First-principles data

hexagonal SnTi$_{3}$ by PET-OMat-S (machine-learned potential) -> cell volume per atom 18.0 Å³/atom
rhombohedral AcCsS$_{2}$ (space group #166) by GGA-PBEsol -> cell volume per atom 33.8 Å³/atom
trigonal Co$_{2}$Fe$_{3}$Pt (space group #164) by r²SCAN -> cell volume per atom 12.4 Å³/atom
tetragonal GeMgTa (space group #129) by r2SCAN+SOC -> cell volume per atom 18.6 Å³/atom
monoclinic PTeY (space group #11) by r²SCAN -> cell volume per atom 24.6 Å³/atom
orthorhombic AsScSe (space group #62) by PET-OMAD-S (machine-learned potential) -> cell volume per atom 19.0 Å³/atom
cubic Co$_{8}$Mn$_{4}$TaV$_{3}$ (space group #221) by r²SCAN -> cell volume per atom 12.2 Å³/atom
MgCd3SeTe3 (space group P3m1) by SevenNet-0 (machine-learned potential) -> cell volume per atom 34.3 Å³/atom
monoclinic FO$_{2}$SeTl (space group #11) by SevenNet-0 (machine-learned potential) -> cell volume per atom 22.9 Å³/atom
monoclinic Ag$_{3}$CuIn$_{4}$Te$_{8}$ (space group #8) by SevenNet-0 (machine-learned potential) -> cell volume per atom 34.3 Å³/atom
SrBaCaNSb (space group Pmmm) by GGA-PBEsol -> cell volume per atom 27.4 Å³/atom
monoclinic AgBS$_{2}$ (space group #4) by DFT-LDA -> cell volume per atom 17.2 Å³/atom
monoclinic K$_{2}$Na$_{2}$O$_{4}$Pb (space group #12) by SevenNet-l3i5 (machine-learned potential) -> cell volume per atom 17.8 Å³/atom
Y3ZnAg2 (space group P-3m1) by GGA-PBEsol -> cell volume per atom 22.6 Å³/atom
Fe5Co3 (space group I4/mmm) by MEAM (force field) -> cell volume per atom 11.7 Å³/atom
rhombohedral Ba$_{2}$IrNiZn$_{6}$ (space group #166) by GGA-PBEsol -> cell volume per atom 20.8 Å³/atom
tetragonal MnPd$_{6}$TiZn$_{8}$ (space group #139) by SevenNet-0 (machine-learned potential) -> cell volume per atom 14.5 Å³/atom
Ti4Fe3RuAl8 (space group P-43m) by AM05 -> cell volume per atom 13.4 Å³/atom
monoclinic Au$_{3}$In$_{3}$S$_{3}$SeTe$_{2}$ (space group #8) by PET-OMat-S (machine-learned potential) -> cell volume per atom 29.3 Å³/atom
ReMo2WB8 (space group Pm) by r²SCAN -> cell volume per atom 9.1 Å³/atom
BeGaSiN3 (space group Cc) by r²SCAN -> cell volume per atom 9.3 Å³/atom
trigonal IO$_{6}$RhSr (space group #149) by GGA-PBEsol -> cell volume per atom 14.0 Å³/atom
hexagonal Ca$_{2}$MgRh$_{3}$ (space group #194) by MACE-MPA-0 (machine-learned potential) -> cell volume per atom 19.1 Å³/atom
triclinic PdPtRhTi (space group #2) by GGA-PBEsol -> cell volume per atom 14.3 Å³/atom
TiFeCuAl (space group F-43m) by PET-OMat-S (machine-learned potential) -> cell volume per atom 13.1 Å³/atom
tetragonal InRh$_{2}$V$_{2}$ (space group #139) by HSE -> cell volume per atom 14.6 Å³/atom
KTe (space group P63/mmc) by HSE -> cell volume per atom 42.8 Å³/atom [measured: volume = 42.70 Å³/atom (diffraction)]
rhombohedral InNa$_{4}$Rh$_{3}$Se$_{8}$ (space group #166) by PET-OMat-S (machine-learned potential) -> cell volume per atom 22.0 Å³/atom
monoclinic NbNi$_{2}$SeTe$_{2}$ (space group #11) by rVV10 -> cell volume per atom 22.2 Å³/atom
orthorhombic B$_{4}$Hf$_{3}$Nb$_{3}$ (space group #38) by GGA-PBEsol -> cell volume per atom 13.2 Å³/atom
tetragonal Co$_{3}$Fe$_{6}$MnNi$_{6}$ (space group #107) by MACE-MPA-0 (machine-learned potential) -> cell volume per atom 11.4 Å³/atom
TiRhP (space group F-43m) by GGA-PBEsol -> cell volume per atom 15.4 Å³/atom